Simulation summary

## LiPtZnSb (F-43m)
r2SCAN results
E_form: -0.3 eV atom⁻¹

## silver beryllium zinc phosphide (AgBe2Zn2P3) (R-3m)
r2SCAN results
E_form: -0.2 eV atom⁻¹

## La-Ag-Bi compound LaAgBi2 (P4/nmm)
r2SCAN results
E_form: -0.7 eV atom⁻¹

## Ba2SnBi2 (Imm2)
PBE results
E_form: -0.7 eV atom⁻¹

## PbThTe (P4/nmm)
r²SCAN+rVV10 results
E_form: -1.0 eV atom⁻¹

## anatase HfO2, ISPIN = 1
r2SCAN results
E_form: -3.8 eV atom⁻¹
measured: HfO2 (monoclinic, P21/c): formation enthalpy = -1144.7 kJ/mol (298 K)

## lanthanum scandium antimonide (LaScSb) (I4/mmm)
r2SCAN results
E_form: -1.0 eV atom⁻¹

## FH3O7Sc4 (Cm)
r2SCAN results
E_form: -3.0 eV atom⁻¹

## B2 RuTi
r2SCAN results
E_form: -0.8 eV atom⁻¹
measured: formation enthalpy = -154 kJ/mol (by calorimetry)

## barium indium telluride (BaIn2Te4) (Cccm)
r2SCAN results
E_form: -1.0 eV atom⁻¹

## Rb2LiSbCl6 (Fm-3m)
r²SCAN+rVV10 results
E_form: -1.8 eV atom⁻¹

## Li2S4SiSn (Cm)
PBEsol results
E_form: -0.9 eV atom⁻¹

## BBr2H4Tl3 (P3m1)
r²SCAN+rVV10 results
E_form: -0.4 eV atom⁻¹

## gamma-BeF4Na2
r2SCAN results
E_form: -3.3 eV atom⁻¹

## BeGaBO4 (I-4)
HSE06 results
E_form: -2.4 eV atom⁻¹

## delafossite AgO2Sc (R-3m)
r2SCAN results
E_form: -2.5 eV atom⁻¹